| Formula | Symmetry | Functional | Remark | Computed band gap [eV] | measured |
|---|---|---|---|---|---|
| PdBr2 | R-3m, #166 | HSE06 hybrid DFT | - | 1.73 | - |
| Na2TlTaTe4 | I-42m, #121 | r2SCAN+rVV10 | - | 1.08 | - |
| HoAgF4 | I4_1/amd, #141 | HSE06 hybrid DFT | 4f levels left out | 4.65 | - |
| EuCu2Al2 | I4/mmm, #139 | r2SCAN meta-GGA | - | 0.00 | - |
| CsCl-type CsAu | - | PBE0 | - | 1.84 | optical gap = 2.6 eV (optical absorption) |
| LaOF | P4_2/mmc, #131 | HSE06 hybrid DFT | - | 5.45 | - |
| LaBiS3 | Pnma, #62 | HSE06+D3 | - | 2.12 | - |
| KPaF6 | R3, #146 | r2SCAN meta-GGA | - | 5.01 | - |